compound; symmetry; system; measured; theory; result
ordered Hg0.5Mg0.5S(1 1 0); P4/mmm; 8.0 Å thick film; -; DFT-PBEsol; work function Φ 4.84 eV
ordered Ge0.125Si0.875; R3; As_Ge defect, 1 in every 4 substituted; -; DFT-PBEsol; electronic density of states near the Fermi level (within about 0.4 eV) 0.187 states/eV per atom
ordered Si0.5Ge0.5; P21; -; -; MACE-MPA-0 (machine-learned potential); formation energy per atom 0.01 eV/atom
Li2TaNbO6(11-20); R-3; 10.3 Å thick film; -; DFT-PBEsol; "mean nearest-neighbor separation 1.891 angstrom; slab thickness between the outermost nuclei 9.755 angstrom; minimum nearest-neighbour distance 1.769 angstrom"
CdZnSSe(11-20); R3m; 4.1 Å thick film; Cd0.5Zn0.5S0.5Se0.5 (wurtzite, P63mc): band gap 2.43 eV (film, 300 K, optical transmission); HSE06@PBE; theoretical E_g 3.18 eV
NaSrAs; P-62m; Se_As defect (next to 6 Na and 3 Sr), 1 in every 9 substituted; -; PET-OMat-S (machine-learned potential); ΔE_sub -0.98 eV
GaSb-I(1 1 0); -; 17.6 Å thick film; electron affinity 4.06 eV (single crystal, (110) face, photoelectric threshold minus gap); PW91; electron affinity (EA) 3.95 eV
beta-InSe; P63/mmc; two-dimensional structure, 1L; -; PBE+D3(BJ); "mean nearest-neighbor separation 2.664 angstrom; thickness d from the bottommost to the topmost atom 5.389 angstrom; lattice parameter a 4.032 angstrom"
Zr5TiN6; Pmmm; Hf_Zr defect (site 1 of 3), 1 in every 10 substituted; -; DFT (r2SCAN); "lattice parameter a 3.205 angstrom; b 4.535 angstrom; cell parameter along the c axis 9.617 angstrom; average distance from the impurity site to the 6 nearest atoms 2.225 angstrom; atomic volume change ΔΩ/Ω_0 -0.420 %"
NiAl; -; film with its surfaces parallel to the (110) planes, thickness of about 10 Å, with substitution of the outermost Al by Fe; -; WC; "electronic density of states near the Fermi level (within about 0.2 eV) 0.762 states/eV per atom; spin polarization P close to the Fermi level -44.03 %; highest spin magnetic moment among all atomic sites 2.974 μ_B"
MgNi2P(1 0 0); Pnma; 16.0 Å thick film; -; DFT-PBEsol; electronic density of states near the Fermi level (within about 0.2 eV) 0.397 states/eV per atom
MgZnSn4O10; Amm2; N_O defect (next to 3 Sn and 1 Zn), 10% N-doped; -; DFT-PBEsol; "cell spin magnetic moment 0.959 μ_B; highest spin magnetic moment among all atomic sites 0.342 μ_B"